Simulation summary

compound  symmetry  case  functional  result  measured
Cd₃SeTe₂  #156  -  PET-OMAD-S (machine-learned potential)  volume 32.1 Å³/atom  -
ordered In₀.₅Ga₀.₅AlSe₃  #146  +2% uniaxial strain along [11-20]  PET-MAD-S 1.6 (machine-learned potential)  strain energy 2.333 meV atom⁻¹; longitudinal stress in uniaxial tension (+) or compression (−) 1.700 GPa  -
hexagonal Mg₂Ni  #180  at 5 GPa  SevenNet-0 (machine-learned potential)  volume 16.1 Å³/atom  Mg2Ni (P6222) at ambient pressure: volume = 17.25 Å³/atom (diffraction)
GeBiSb₃S₇  #156  -  HSE03  theoretical smallest valence-to-conduction band gap at the same k-point 0.776 eV  -